Calculated properties

hexagonal MoSSe (space group P-6m2), +2% biaxial strain in the (0001) plane
functional: rev-vdW-DF2
computed largest gap near EF: 0.415 eV
computed gap between the highest occupied and lowest unoccupied levels: 0.415 eV
measured: MoSSe (P3m1): optical gap 1.78 eV (film, 1 layer, 0 K, photoluminescence of the neutral exciton)

LaRhSi3 (space group I4mm), neutral Rh-on-Si antisite (5-fold site), 25-atom cell
functional: r2SCAN
average nearest-neighbor outward relaxation at the defect site: 0.058 Å
maximum host-atom displacement: 0.082 Å

Pt2Pd2GeSi (space group Pmmm)
functional: r2SCAN+rVV10
electronic density of states near the Fermi level (within about 0.4 eV): 0.310 states/eV per atom

monoclinic ordered Mg₀.₂₅Cd₀.₅Hg₀.₂₅Se (space group Cm)
functional: AM05
computed direct band gap: 0.697 eV

rhombohedral Co₉MoTa₂ (space group R-3m)
functional: PBEsol
mean atomic volume: 11.4 Å³/atom

VMnP (space group P4/nmm), (100) surface, 8.7 Å film
functional: revPBE
remark: doubtful: it includes the strain energy of another functional's geometry
surface energy: 1.96 J/m²

cubic ordered Cd₀.₇₅Zn₀.₂₅S (space group P-43m), neutral Zn vacancy, cell size N_atoms = 32
functional: PBE
remark: doubtful: the moment doesn't fit the electron count, so bands are partly filled on this k-mesh
net spin magnetisation per cell: 0.672 μB
highest spin moment of any atom: 0.058 μB

tetragonal ordered Ga₀.₈Al₀.₂P (space group I-4m2), (100) face, 3.9 Å slab
functional: PBEsol
ionization potential: 5.68 eV